- tungsten chromium oxide (WCrO₆) (Amm2, #38): GGA-PBEsol (remark: doubtful) cell length a 7.014 Å, cell parameter along the b axis 5.499 Å, cell length c 5.551 Å, density 5.146 g/cc, mean distance to the closest neighbouring atom 1.702 Å, mean nearest-neighbour (NN) distance of chromium for a coordination number of 4 1.675 Å
- Pd-Ag compound PdAg₂, (001)-cut slab, approx. thickness: 9 Å, orientation: {110} (parent cubic basis): GGA-PBE cell length a 2.903 Å, cell parameter along the b axis 4.031 Å, mean distance to the closest neighbouring atom 2.818 Å, distance between the outermost atomic planes 7.081 Å
- bcc iron, substitutional Mo (Mo_{Fe}), 1 in every 32 substituted: LDA cell length a 2.770 Å, average distance from the dopant site to its 8 nearest neighbors 2.435 Å, ΔV/V (per-atom volumes) 1.623 %
- MgCr2O4 (I41/amd), Zn substituting for Mg, 1 in 4: GGA-PBEsol cell length a 5.917 Å, cell length c 8.123 Å, average distance from the dopant site to its 4 nearest neighbors 1.953 Å, ΔV/V (per-atom volumes) -0.169 %
- niobium carbide (NbC) (I4/mmm, #139), Nb-site Mo (Mo_{Nb}), doped at 1 in 16, biaxially strained by -0.8% in the (001) plane: GGA-PBEsol cell length a 3.116 Å, cell length c 4.451 Å, average distance from the dopant site to its 6 nearest neighbors 2.202 Å, ΔV/V (per-atom volumes) -0.251 %
- Pt-Zn-Al compound Pt₆ZnAl (P4/mmm, #123), Al-site Ga (Ga_{Al}), 1 in every 4 substituted: GGA-PBEsol cell length a 3.880 Å, cell length c 7.735 Å, average distance from the dopant site to its 12 nearest neighbors 2.743 Å, ΔV/V (per-atom volumes) 0.195 %
- Ni20B6Sn3 (Fm-3m): r²SCAN cell length a 10.59 Å; vs measured: a = 10.598 Å (diffraction)
- Ti-Ag-Al compound Ti₂AgAl₅ (P2, #3): GGA-PBEsol cell length a 4.931 Å, cell parameter along the b axis 5.580 Å, cell length c 4.938 Å, conventional unit cell angle β 108.3 deg